Simulation summary

Rb3K3Hg3Te2Se in Imm2, no. 44 (at 1 GPa) was studied in DFT-PBEsol, where its ε∞ (isotropic average) equals 6.951 and its directionally averaged long-wavelength refractive index equals 2.636.
SrLaPt2Sb2 in P-3m1 was studied in SevenNet-l3i5 (machine-learned potential), where its cell volume per atom equals 26.6 Å³ per atom.
Within N12, LiZrBi in P4/nmm is found to have an E_form of -0.28 eV atom⁻¹.
Within evGW0@r²SCAN, Sn2Pb2S2TeSe in Pm (+2.4% uniaxial strain along [100], other dimensions held) is found to have a theoretical bandgap energy of 1.14 eV.
Within DFT-PBEsol, Na2AlI3 in Immm (remark: without LO-TO splitting) is found to have a highest-frequency Γ mode without LO–TO splitting of 149 cm-1.
RhCu5 in P2/m, no. 10 was studied in HISS, where its cell volume per atom equals 12.2 Å³ per atom.
rutile GeO2 in P4_2/mnm, no. 136 (-0.75% (110) biaxial strain) was studied in optB88-vdW, where its theoretical minimum vertical band gap equals 0.744 eV. In experiments on unstrained GeO2 (rutile, P42/mnm), the band gap is 4.68 eV.
Within DFT-PBEsol, CaSeO4 in I4_1/amd, no. 141 is found to have a static dielectric constant of 7.9.
Ag2Cu in I4/mcm was studied in DFT-HSE06 (remark: without LO-TO splitting), where its highest-frequency Γ mode without LO–TO splitting equals 245 cm-1.
Within DFT-HSE06, Heusler MnRh2Sn in Fm-3m is found to have a N(E) within ~0.2 eV of EF of 0.243 states/eV per atom, a spin polarization near EF of 72.06 % and a largest on-site spin moment of 4.303 μB.
LiO4Cl in I-42m was studied in OFR2, where its cell volume per atom equals 11.4 Å³ per atom. When LiO4Cl (Pnma) is measured, the volume is 12.05 Å³/atom (diffraction).
RuSn2 in I4/mcm was studied in SevenNet-l3i5 (machine-learned potential), where its cell volume per atom equals 20.1 Å³ per atom. When RuSn2 (I4/mcm) is measured, the volume is 19.37 Å³/atom (diffraction).